Calculated properties

| crystal | space group | system | theory | mean atomic volume [Å³ per atom] | lab value |
|---|---|---|---|---|---|
| Sr2ZrSnO6 | I4/m | +1.6% uniaxial strain along [001] | MACE-MPA-0 (machine-learned potential) | 14.1 | - |
| Tl5Th3 | Cmcm, orthorhombic | (001)-plane biaxial strain: -0.5% | PBEsol | 27.3 | - |
| Ba2Hf2P3Cl3 | P-6m2 | - | PET-MAD-S 1.6 (machine-learned potential) | 25.7 | - |
| ordered KCl0.5Br0.5 | P4/mmm, tetragonal | - | PET-OMAD-S (machine-learned potential) | 28.3 | - |
| CdSn3O4 | P4mm, tetragonal | - | r²SCAN+rVV10 | 17.3 | - |
| PtSSe | C2/m, monoclinic | (001)-plane biaxial strain: -2.4% | LDA | 17.4 | - |
| TiNaNBr | R3m, rhombohedral | (0001)-plane biaxial strain: +1.5% | AM05 | 16.4 | - |
| W2CrO9 | P4/mmm | - | PET-OMat-S (machine-learned potential) | 14.0 | - |
| InAg | P-6m2, hexagonal | +0.75% axial strain in the [11-20] direction | PBE | 21.5 | - |
| BiAlPb2O6 | Fm-3m, cubic | - | SevenNet-l3i5 (machine-learned potential) | 13.3 | - |
| NiPd4Ti3Si8 | Pm, monoclinic | -1.5% axial strain in the [100] direction | PET-OMat-S (machine-learned potential) | 14.6 | - |
| NiPtSi2 | Pmn21, orthorhombic | -1.5% axial strain in the [010] direction | PET-OMAD-S (machine-learned potential) | 13.4 | - |
| ordered TaAs0.5P0.5 | Imm2, orthorhombic | (001)-plane biaxial strain: -0.5% | PBE | 16.7 | - |
| zinc-blende indium monoantimonide | F-43m, cubic | under 4 GPa pressure | PET-OMat-S+D3(BJ) (machine-learned potential) | 32.4 | InSb (F-43m) at ambient pressure: volume = 33.85 Å³/atom (diffraction) |
| InGa3Te4 | P3m1 | - | PBE+D3(BJ) | 31.0 | - |
| Ca3SiS | P3m1, trigonal | - | PBEsol | 27.3 | - |
| TaZrC2 | P4/mmm, tetragonal | - | revPBE | 12.1 | - |
| B20 RuGe | P213 | - | r²SCAN | 14.3 | - |
| Cd6SSe5 | P3m1, trigonal | - | PBE | 28.9 | - |
| Nb2CN | Fd-3m | - | PET-OMAD-S (machine-learned potential) | 10.8 | - |
| thallium manganese trifluoride | Pm-3m, cubic | - | PBEsol | 14.9 | - |
| Hf2ZrAl | Pmm2 | -0.8% biaxial strain in the (010) plane | PET-MAD-S 1.6 (machine-learned potential) | 20.8 | - |
| InGaS3 | R3c | +0.8% biaxial strain in the (0001) plane | PBE | 21.0 | - |
| NiV2 | Fm-3m | - | PBE | 14.6 | - |